Computed values

Q: What does PBEsol give for LiBSe2 (space group I-42d)?
A: The bulk elastic modulus is 58 GPa.

Task: estimate the PET-OMat-S (machine-learned potential) result for NbC (space group Immm).
Answer: bulk elastic modulus 285 GPa
Measurements on NbC (Fm-3m) find a bulk modulus of 281 GPa (powder, synchrotron X-ray diffraction in a diamond anvil cell to 38 GPa).

Task: estimate the PET-OMat-S (machine-learned potential) result for Ga2 Lu3 Ni1 Zn3 (space group P-62m, No. 189).
Answer: bulk elastic modulus 80 GPa

Task: estimate the PBEsol result for C2 Ge2 Ta3 Ti1 (space group P3m1, No. 156).
Answer: bulk elastic modulus 207 GPa